Simulation summary

Q: What does GGA-PBEsol give for hexagonal gold indium telluride AuInTe$_2$ (P$\bar{6}$m2, hexagonal) (1 GPa)?
A: The mean density of states in a window of roughly ±0.4 eV centred on E$_F$ is 0.471 states/eV per atom.

Task: estimate the GGA-PBE result for monoclinic cobalt nickel silicide Co$_3$NiSi$_4$ (P2$_1$, monoclinic).
Answer: shortest Co nearest-neighbour distance 2.303 Å and maximum distance from Co to its first-shell neighbors 2.773 Å

Q: What does GGA-PBEsol give for monoclinic scandium gallium nitride Sc$_5$GaN$_6$ (C2/m, monoclinic) (remark: without LO-TO splitting)?
A: The highest optical phonon frequency at Γ is 651 cm-1.

Q: What does GFN1-xTB (tight binding) give for monoclinic WSSe (Cm, monoclinic) (remark: doubtful)?
A: The conduction-band effective mass is 0.68 m0.

Q: What does PET-OMAD-S (machine-learned potential) give for GaAlBN3 (P3m1) (remark: without LO-TO splitting)?
A: The highest optical phonon frequency at Γ is 1079 cm-1.

Q: What does GGA-PBEsol give for hexagonal HgGa$_3$ intermetallic (P6$_3$/mmc, hexagonal)?
A: The mean atomic volume is 19.5 Å^3/atom.

Experimentally, Co (Fm-3m) has a band gap of 0 eV (A1, metallic, no gap).
Task: estimate the WC+SOC result for face-centered cubic Co.
Answer: calculated VBM–CBM gap 0.00 eV

Measurements on unstrained TiCo2Sn (Fm-3m) find a volume of 13.96 Å³/atom (diffraction).
Q: What does PET-OMat-S (machine-learned potential) give for Heusler TiCo$_2$Sn (Fm$\bar{3}$m, cubic) (uniaxial [110] strain of +2%)?
A: The mean atomic volume is 14.2 Å^3/atom.

Task: estimate the PET-OMat-S (machine-learned potential) result for Li2IrMoO6 (R-3).
Answer: C$_{44}$ 120.2 GPa

Q: What does PBE0@PBE give for monoclinic CaCdSi$_2$O$_6$ (C2/c, monoclinic)?
A: The calculated VBM–CBM gap is 6.24 eV.

Q: What does r²SCAN give for WV₂CN₂ (Pm, no. 6)?
A: The mean density of states in a window of roughly ±0.2 eV centred on E$_F$ is 0.275 states/eV per atom.

When unstrained MgTe (P63mc) is measured, the volume is 32.42 Å³/atom (diffraction).
Task: estimate the GGA-PBEsol result for NiAs-type MgTe (P63/mmc) (+1% biaxial strain in the (10-10) plane).
Answer: mean atomic volume 26.1 Å^3/atom